hybrid DFT (HSE06) predicts that ZnInAsSe (R3m) (+1.5% biaxial strain in the (0001) plane) has an onset of strong absorption (10 per μm) of 2.601 eV, a reflectance at 589 nm of 25.43 %, a refractive index at 589 nm of 3.013, an extinction coefficient at 589 nm of 0.242, a refractive index at 193 nm of 1.812 and an extinction coefficient at 193 nm of 2.237.
MACE-MPA-0 (machine-learned potential) predicts that CrPPt₆ (P4/mmm) has a shear modulus (Hill average) of 55.39 GPa, a Young's modulus (Hill average) of 153.1 GPa, an elastic constant C11 of 281.8 GPa, an elastic constant C12 of 190.2 GPa, an elastic constant C13 of 182.1 GPa and an elastic constant C33 of 268.3 GPa.
DFT (r2SCAN) gives CrFeIr₂ (Pmmm) (+3% biaxial strain parallel to (001), zero out-of-plane strain) a net magnetic moment of 1.51 μB per atom.
DFT (PBEsol) predicts that SnB2VO6 (R-3) (-1.6% uniaxial strain along [0001]) has a net magnetic moment of 0.10 μB per atom.
HSEsol predicts that Ni₃Sb (P6₃/mmc) has a density of states within about 0.2 eV of the Fermi level of 0.459 states/eV per atom.
DFT (r2SCAN) predicts that AlBiO₃ (P2₁/m) has an elastic Debye temperature of 354.6 K.
PBEsol+DMFT gives CoGaGe (P4/nmm) ((001)-plane biaxial strain: +1.2%) a largest lasting moment of a d shell in the paramagnet of 0.301 μB, a largest instantaneous moment of a d shell of 1.381 μB and a mass enhancement of the quasiparticles of 1.506.
WC gives MnPPd₅ (P4/mmm) a net magnetic moment of 0.63 μB per atom. Experimentally, MnPPd5 (P4/mmm) has a saturation moment per atom of 0.5714 μB (anti-CeCoIn5-type tetragonal, powder, 2 K, isothermal magnetization).
BEEF-vdW predicts that M'-lutetium orthotantalate ((100)-plane biaxial strain: +2%) (remark: doubtful) has a hole mass (harmonic mean over directions) of 1.844 m_e.
TASK predicts that α-trilithium nitride ((0001)-plane biaxial strain: -1.2%) has a calculated smallest direct gap of 2.083 eV.
PET-OMat-S (machine-learned potential) gives zinc-blende HgSe (F-43m) a volume of 30.8 Å³ per atom. As measured, it has a volume of 27.98 Å³/atom (diffraction).
DFT (r2SCAN) predicts that YScCS (P63mc) has a shear modulus (Hill average) of 83.06 GPa, a Young's modulus (Hill average) of 202.6 GPa, an elastic constant C11 of 227.8 GPa, an elastic constant C12 of 72.69 GPa and an elastic constant C13 of 56.23 GPa.